DFT results

Formula  Symmetry  Case  Method  V/N [Å³/atom]  lab value
Tb3Co4In7  C2/m  -  DFT-PBE  21  -
Mg2HfSiO6  R3  +2.4% uniaxial deformation along [0001]  DFT-PBE  10  -
Pd3FeSn2  Pnma  -  DFT-PBE  17  -
Cd4Se3Te  Cm  -  LAK  32  -
TiS2  P-3m1  -  optB88-vdW  19  volume 19.14 Å³/atom (diffraction)
AlB2-type VB2  -  (0001)-plane biaxial strain: -3%  DFT-r2SCAN  7  unstrained VB2 (P6/mmm): volume 7.93 Å³/atom (295 K, diffraction)
wurtzite BP  P63mc  +0.5% biaxial strain in the (0001) plane  DFT-PBE  12  unstrained BP (F-43m): volume 11.77 Å³/atom (diffraction)
wurtzite GaP  -  (0001)-plane biaxial strain: +1%  PBE+D2  20  unstrained GaP (F-43m): volume 20.24 Å³/atom (diffraction)
rhombohedral BiFeO3  R3c  under an applied pressure of 4.5 GPa  PET-OMat-S (machine-learned potential)  12  BiFeO3 (R3c) at ambient pressure: volume 12.36 Å³/atom (296 K, diffraction)
LiIr  P-6m2  -  SCAN  13  volume 13.36 Å³/atom (diffraction)
IrNi3Si4  Cc  +1.6% uniaxial strain along [001]  DFT-PBEsol  13  -
bcc Sb  -  -  PBE+D3  27  Sb (R-3m): volume 30.21 Å³/atom (299 K, diffraction)